{"compound": "TaWGe2Si2", "space_group": "C2/m", "system": "under biaxial strain of +2% in the (010) plane", "method": "PBEsol", "a-axis lattice constant [Å]": 8.945, "unit cell dimension b [Å]": 3.228, "lattice parameter c [Å]": 6.691, "mass per unit volume [g/cm³]": 10.49, "avg. NN distance rNN [Å]": 2.691, "minimum first-shell coordination distance d_min of Si [Å]": 2.689}
{"compound": "K2Au3", "space_group": "Immm", "system": "under biaxial strain of +2.4% in the (001) plane", "method": "r2SCAN", "a-axis lattice constant [Å]": 5.022, "unit cell dimension b [Å]": 5.631, "lattice parameter c [Å]": 9.866, "mass per unit volume [g/cm³]": 7.966, "avg. NN distance rNN [Å]": 3.027, "minimum first-shell coordination distance d_min of K [Å]": 3.345, "measured": "K2Au3 (Immm): a = 4.875, b = 5.545, c = 10.004 Å (diffraction, on the paper's own axes)"}